Computed values

| Crystal | Symmetry | Case | Functional | Result | measured |
|---|---|---|---|---|---|
| TiHfSe2Te2 | P3m1 | Sn(Ti) defect, 1 of 4 replaced | r2SCAN+D3(BJ) | unit-cell parameter a 3.817 Å; lattice parameter c 12.91 Å; average bond length at the dopant site (6 nearest neighbors) 2.812 Å; lattice volume change on a per-atom basis 3.496 % | - |
| BaNa2Si4 | Ima2 | Sr(Na) defect (13-fold site), 1 of 8 replaced | PBE | unit-cell parameter a 9.693 Å; lattice parameter b 17.62 Å; lattice parameter c 8.563 Å; average bond length at the dopant site (13 nearest neighbors) 3.594 Å; lattice volume change on a per-atom basis -1.456 % | - |
| AlNbN2 | R-3m | - | LDA | unit-cell parameter a 2.873 Å; lattice parameter c 15.50 Å | - |
| Cu | Fm-3m | - | PBEsol | unit-cell parameter a 3.564 Å; density 9.321 g/cm3; mean distance to the closest neighbouring atom 2.520 Å; mean bond length at the Cu site for 12-fold coordination 2.520 Å | a = 3.6 Å (fcc, 298 K), density = 8.92 g/cm³ (fcc, 298 K) |
| Hg4Te3Se | P-43m | - | PBEsol | unit-cell parameter a 6.426 Å | - |
| NiAs-type CuSn | - | Au(Cu) defect, 25% Au-doped | LDA | unit-cell parameter a 4.134 Å; lattice parameter c 5.070 Å; average bond length at the dopant site (8 nearest neighbors) 2.752 Å; lattice volume change on a per-atom basis 5.629 % | - |
| CuCrS2 | R3m | - | PBEsol | unit-cell parameter a 3.460 Å; lattice parameter c 18.10 Å | a = 3.482, c = 18.686 Å (diffraction) |
| molybdenum mononitride | P63/mmc | at a (0001) biaxial strain of -0.8% | PBEsol | unit-cell parameter a 2.809 Å; lattice parameter c 11.35 Å | - |
| calcium magnesium silicide | Pnma | Ta(Ca) defect, 1 of 8 replaced | PBEsol | unit-cell parameter a 7.128 Å; lattice parameter b 4.301 Å; lattice parameter c 8.357 Å; average bond length at the dopant site (11 nearest neighbors) 3.094 Å; lattice volume change on a per-atom basis -4.343 % | - |
| Mo3WTaP5 | P3m1 | - | LDA | unit-cell parameter a 3.204 Å; lattice parameter c 15.96 Å | - |
| CdMgSSe | R3m | - | PBEsol | unit-cell parameter a 4.157 Å; lattice parameter c 20.25 Å | - |
| InSbTe3 | R3m | - | PBE+D3(BJ) | unit-cell parameter a 4.277 Å; lattice parameter c 29.16 Å; density 6.680 g/cm3; mean distance to the closest neighbouring atom 2.985 Å; mean interlayer spacing ⟨d⟩ 9.721 Å | - |